According to SCAN, NbV2MoO6 [No. 146] (remark: doubtful) has a highest spin magnetic moment among all atomic sites of 2.087 Bohr magnetons. At the PW91 level, RbMnH3 [No. 221] shows a highest spin magnetic moment among all atomic sites of 4.087 Bohr magnetons. According to GGA-PBEsol, ZnCoTe2 [No. 47] has a highest spin magnetic moment among all atomic sites of 1.180 Bohr magnetons. According to PBE+U, Mn2SbPO6 [No. 63] has a highest spin magnetic moment among all atomic sites of 4.620 Bohr magnetons. At the GGA-PBE level, Ca2ZrFeO6 [No. 225] (in the unit cell of Ba2ZrFeO6) shows a highest spin magnetic moment among all atomic sites of 3.188 Bohr magnetons. According to GGA-PBEsol, SbFeSe3 [No. 146] (+1.6% uniaxial deformation along [11-20], cell otherwise fixed) has a highest spin magnetic moment among all atomic sites of 2.754 Bohr magnetons, an energy relative to the unstrained structure of 1.239 meV per atom and a tension-positive uniaxial stress of 1.233 GPa. As measured, CoTiO3 (R-3) has an ordered moment of 3.08 μB (for Co, at 1.5 K, by neutron diffraction, on a powder). At the GGA-PBE level, ilmenite-type cobalt metatitanate (+3% biaxial strain parallel to (10-10)) shows a highest spin magnetic moment among all atomic sites of 2.458 Bohr magnetons, an energy relative to the unstrained structure of 14.59 meV per atom and a mean in-plane stress σ∥ (positive = tensile) of 7.377 GPa. At the GGA-PBE level, CuCo5O8 [No. 216] shows a highest spin magnetic moment among all atomic sites of 2.378 Bohr magnetons. According to r2SCAN meta-GGA, Na2CoRuO4 [C2/m] (+2.4% biaxial strain in the (100) plane) has a highest spin magnetic moment among all atomic sites of 2.664 Bohr magnetons. According to GGA-PBEsol, YMnSe3 [No. 194] has a highest spin magnetic moment among all atomic sites of 3.725 Bohr magnetons. Measurements on unstrained FeP (Pnma) find an ordered moment of 0.46 μB (for Fe, 4.2 K, Fe I site). At the GGA-PBE level, FeP [Pnma] (on the lattice of FeAs) shows a highest spin magnetic moment among all atomic sites of 1.288 Bohr magnetons. At the PBE+U level, Fe2Co3O5 [No. 12] shows a highest spin magnetic moment among all atomic sites of 3.770 Bohr magnetons. At the GGA-PBE level, Ti3VO8 [No. 8] (-1% biaxial strain parallel to (001)) shows a highest spin magnetic moment among all atomic sites of 0.881 Bohr magnetons, an energy relative to the unstrained structure of 2.495 meV per atom and a mean in-plane stress σ∥ (positive = tensile) of -3.013 GPa. At the BLYP level, MnZn3SeTe3 [No. 38] (1 GPa) shows a highest spin magnetic moment among all atomic sites of 4.171 Bohr magnetons. According to HSEsol, an atomically thin sheet of CrTaSe4 (+1.6% uniaxial strain along the shortest lattice vector) has a highest spin magnetic moment among all atomic sites of 3.047 Bohr magnetons. According to PBE+U, AgCu2NiF7 [No. 2] has a highest spin magnetic moment among all atomic sites of 1.830 Bohr magnetons.